Benchmark for C4O8N8Cl4 (P21/c)

### Volume
| source | value | notes |
|---|---|---|
| r2SCAN+rVV10 | 13.78 Å³/atom | calculated |
| expt. | 14.42 Å³/atom | 150 K, diffraction |